formula & symmetry & system & method & result & experimental value \\
\hline
lanthanum cobalt manganese oxide & No. 14 & - & r2SCAN & density 6.91 g/cm³; energy above competing phases -25 meV/atom; cohesive energy 6.12 eV/atom & - \\
AgMnO4 & Cmcm & - & r2SCAN & formation energy -1.00 eV per atom & - \\
KIr3Te6 & R-3 & no spin & r2SCAN+rVV10 & formation energy -0.37 eV per atom & - \\
WSBr & No. 216 & - & r2SCAN+rVV10 & magnetic moment 0.00 μB per atom & - \\
Sr2Mn2ZnAs2O2 & I4/mmm & - & r2SCAN & largest atomic moment 3.89 μB; magnetisation 0.00 T; lead of parallel spins over the best other order -505 meV per magnetic atom & - \\
Zn2NiO4 & Imma & - & PBE & magnetic moment 0.02 μB per atom & - \\
zirconium nitride iodide & No. 164 & - & r2SCAN+rVV10 & magnetic moment 0.00 μB per atom & - \\
TiTcO$_{4}$ & No. 109 & - & r2SCAN+U & volume 10.8 Å³ per atom & - \\
LaYNb$_{2}$O$_{8}$ & No. 5 & - & r2SCAN & magnetic moment 0.00 μB per atom & - \\
thallous fluoride & No. 176 & - & DD-RSH-CAM with spin-orbit coupling & calculated excess of the least direct gap over the band gap by DD-RSH-CAM 0.14 eV & - \\
lead bismuth oxyiodide & No. 12 & - & r2SCAN & density 8.36 g/cm³; energy above competing phases -44 meV/atom; cohesive energy 3.63 eV/atom & - \\
BeCoSiO$_{4}$ & No. 24 & - & r2SCAN & volume 9.5 Å³ per atom & - \\
Ba3HgTa2O9 & P-3m1 & - & HSE06 & formation energy -2.71 eV per atom & - \\
Sr2TaWO6 & I4/m & - & r2SCAN & formation energy -2.88 eV per atom & - \\
La$_{3}$LuGe$_{3}$ & No. 161 & - & r2SCAN & magnetic moment 0.00 μB per atom & - \\
Hf$_{2}$Si$_{2}$AsSe & No. 129 & no spin & r2SCAN & formation energy -0.93 eV per atom & - \\
Cs$_{2}$SiSe$_{3}$ & No. 12 & - & HSEsol & magnetic moment 0.00 μB per atom & - \\
Al$_{2}$V$_{4}$O$_{13}$ & No. 5 & - & PBE & density 1.43 g/cm³; energy above competing phases 38 meV/atom; cohesive energy 6.12 eV/atom & - \\
A-gadolinium(III) oxide & - & - & r2SCAN & density 8.48 g/cm³; cohesive energy 7.00 eV/atom & Gd2O3 (Ia-3): density 7.61 g/cm³ \\
Ba$_{3}$TiO$_{5}$ & No. 140 & - & r2SCAN & density 5.64 g/cm³; energy above competing phases -7 meV/atom; cohesive energy 5.95 eV/atom & - \\
TiAuIn & No. 216 & - & HSE06 & calculated band gap 0.71 eV & - \\
La2FeGaO6 & P21/c & - & r2SCAN+U & density 6.88 g/cm³; energy above competing phases 7 meV/atom & - \\
FeCr2O4 & I41/amd & - & r2SCAN+U & bipolar splitting 0.00 eV & - \\
antimony sulfide bromide & No. 62 & - & DD-r2SCANH with spin-orbit coupling & calculated band gap 2.59 eV & band gap 2.2 eV \\